{"formula": "C6H2F4", "sg": "P2_1/c", "xc": "DD-RSH-CAM", "computed smallest direct gap [eV]": 7.706}
{"formula": "AsS2", "sg": "C2/m", "case": "on the lattice of SbS2", "xc": "HSE06+D3", "computed smallest direct gap [eV]": 1.959}
{"formula": "O4 Rb1 Re1", "sg": "I4_1/a", "case": "+2% biaxial strain in the (100) plane", "xc": "evGW@r²SCAN", "computed smallest direct gap [eV]": 8.430}
{"formula": "Bi1 O3 Sr1", "sg": "P2_1/c", "case": "+3% biaxial strain in the (010) plane", "xc": "M06-HF", "computed smallest direct gap [eV]": 7.593, "median energy of the optical transitions [eV]": 12.66}
{"formula": "Ca1 H2 S2", "sg": "P-3m1", "xc": "DFT (r2SCAN)", "computed smallest direct gap [eV]": 4.284}
{"formula": "C8H10ClNO", "sg": "P-1", "xc": "evGW@r²SCAN", "computed smallest direct gap [eV]": 6.245}
{"formula": "Cd3 S6 Te2 Zn5", "sg": "P3m1", "case": "-1.6% biaxial strain in the (0001) plane", "xc": "DFT-PBEsol", "remark": "doubtful: the gap is so narrow that the bands may be crossed or inverted", "computed smallest direct gap [eV]": 0.111}
{"formula": "ScInSi2O7", "sg": "Imma", "case": "-3% biaxial strain in the (001) plane, other dimensions held", "xc": "hybrid DFT (HSE06)", "computed smallest direct gap [eV]": 5.570}
{"formula": "Al3 As2 In3 Sb4", "sg": "P3m1", "case": "on the lattice of Ga3Al3As2Sb4", "xc": "r²SCAN+D4", "computed smallest direct gap [eV]": 0.187}
{"formula": "Be1 Hg2 Se1 Te2", "sg": "Imm2", "xc": "revPBE0", "computed smallest direct gap [eV]": 1.451}
{"formula": "CuInHf2O6", "sg": "R3", "xc": "r²SCAN+rVV10", "computed smallest direct gap [eV]": 1.536}
{"formula": "Ba1 O9 Sr2 Ti3", "sg": "P-3m1", "xc": "PBEsol+U", "computed smallest direct gap [eV]": 2.366}
{"formula": "Hf1 O6 Sc1 Ta1", "sg": "P-31c", "xc": "DFT-PBEsol", "computed smallest direct gap [eV]": 3.704}
{"formula": "Pb2 S4 Sn1 Zn1", "sg": "R-3m", "case": "on the lattice of Pb2CdSnS4", "xc": "hybrid DFT (HSE06)", "computed smallest direct gap [eV]": 0.705}
{"formula": "hexagonal CdS", "case": "-2% biaxial strain in the (10-10) plane", "observed": "unstrained CdS (hexagonal, P63mc): band gap = 2.42 eV", "xc": "HSE06@PBE", "computed smallest direct gap [eV]": 2.123}
{"formula": "O49 Zr27", "sg": "P3m1", "case": "+0.8% biaxial strain in the (11-20) plane", "xc": "optPBE-vdW", "remark": "doubtful: the gap is so narrow that the bands may be crossed or inverted", "computed smallest direct gap [eV]": 0.402}
{"formula": "rhombohedral S", "xc": "evGW0@r²SCAN", "computed smallest direct gap [eV]": 4.469}
{"formula": "Al1 As7 B6", "sg": "R3", "xc": "GFN1-xTB (tight binding)", "computed smallest direct gap [eV]": 2.192}
{"formula": "C13H11Br2N2Sb", "sg": "Cm", "xc": "evGW@r²SCAN", "computed smallest direct gap [eV]": 4.939}
{"formula": "Au1 H2 Li1", "sg": "R-3m", "xc": "hybrid DFT (HSE06)", "computed smallest direct gap [eV]": 1.232, "hole mass (harmonic mean over directions) [m_e]": 0.145}
{"formula": "In2 N7 Sc5", "sg": "C2/m", "case": "C2/m order with 33% unlike pairs", "xc": "DFT-PBEsol", "computed smallest direct gap [eV]": 0.873}
{"formula": "Hf1 Pt2 S6", "sg": "C2/m", "xc": "B3PW91", "computed smallest direct gap [eV]": 2.515}
{"formula": "zircon ScVO4", "case": "+1% biaxial strain in the (001) plane", "observed": "unstrained ScVO4 (I41/amd): optical gap = 3.49 eV (77 K, lowest band of the luminescence excitation spectrum)", "xc": "DFT (r2SCAN)", "computed smallest direct gap [eV]": 3.011}
{"formula": "cubic KTaO3", "observed": "smallest direct gap = 4.15 eV (295 K, spectroscopic ellipsometry)", "xc": "DD-RSH-CAM", "computed smallest direct gap [eV]": 4.962}